## CdSnHg2Se4 [Pmmm], -1.5% biaxial strain in the (001) plane
PBEsol results
calculated bandgap energy: 0.0 eV

## 3R-tantalum disulfide [No. 160], at 2 GPa
LDA results
calculated bandgap energy: 0.0 eV

## In3AlN4 [No. 8], ε_biax = -0.75% in the (001) plane
r2SCAN results
mean atomic volume: 14 A^3/atom

## HgInSnO4 [No. 26]
LDA+U results
N(E) within ~0.4 eV of E_F: 0.136 states/eV per atom

## Ru3Cu2NiAl6 [No. 65], uniaxially strained by -2.4% along [010]
PET-MAD-S 1.6 (machine-learned potential) results
ΔE vs. the undeformed cell: 6.990 meV/atom
stress along the uniaxial loading direction (positive for tension): -7.363 GPa

## SiGe [No. 156]
GFN1-xTB (tight binding) results
mean atomic volume: 23 A^3/atom

## TaMoSe4, atomically thin sheet
LDA results
work function φ: 5.7 eV

## InGa7S8 [No. 156]
LDA results
m_e*: 0.16 m_0

## potassium magnesium hydride (KMgH3) [No. 221], ε_biax = -0.75% in the (001) plane
PBE+D3 results
calculated bandgap energy: 2.5 eV

## SnSi3 [Pmma], on the lattice of GeSi3
LDA results
N(E) within ~0.2 eV of E_F: 0.130 states/eV per atom

## Mo7Rh3 [P3m1]
PBE results
N(E) within ~0.2 eV of E_F: 1.067 states/eV per atom

## Ga3Ge [No. 12]
PBEsol results
average Ga-site bond length (6 nearest neighbors): 2.754 Å

## CaLiAs [No. 189]
PBE results
density: 3.203 g/cc
average nearest-neighbor distance: 2.839 Å
unit-cell edge length a: 7.167 Å
c lattice constant: 4.263 Å
average Li-site bond length (12 nearest neighbors): 3.077 Å

## titanium orthosilicate (TiSiO4) [No. 65], ε_biax = +1% in the (001) plane
PBE results
mean atomic volume: 9 A^3/atom

## ZrGe2O6 [No. 21]
PBEsol results
mean atomic volume: 19 A^3/atom

## wurtzite zinc oxide
r2SCAN results
remark: without LO-TO splitting
highest optical phonon frequency at Γ: 546 cm^-1
experiment: highest zone-centre phonon = 551.7 cm⁻¹ (single crystal, 10 K, inelastic neutron scattering)

## PtAuIn4 [No. 166], ε_biax = +0.75% in the (0001) plane
PBEsol results
lattice strain perpendicular to the (0001) planes: -0.850 %

## Ta2TiVB4 [No. 10]
PET-OMat-S (machine-learned potential) results
VRH shear modulus G: 126.7 GPa
polycrystalline Young's modulus (Hill): 318.3 GPa

## GaAl2BN4 [No. 6]
PET-OMAD-S (machine-learned potential) results
remark: without LO-TO splitting
highest optical phonon frequency at Γ: 903 cm^-1

## lead fluoride (PbF2) [No. 225], under biaxial strain of +2.4% in the (001) plane, other dimensions fixed
vdW-DF results
ΔE vs. the undeformed cell: 9.520 meV/atom
average in-plane normal stress (+ tensile, − compressive): 3.183 GPa

## HfNbC2 [No. 123]
PBEsol results
remark: without LO-TO splitting
highest optical phonon frequency at Γ: 629 cm^-1

## In2AlGaMg2O8 [Pm], +3% uniaxial strain along [001], other dimensions held
PBE results
average nearest-neighbor distance: 2.001 Å
shortest In–neighbor distance in the first coordination shell: 2.220 Å
longest In bond length in the first coordination shell: 2.267 Å

## ScTaMgAs [No. 59], at the lattice parameters of ScTaInAs
PBEsol results
calculated bandgap energy: 0.0 eV

## Te2MoO9 [No. 164]
MS2 results
calculated minimum direct band gap: 0.734 eV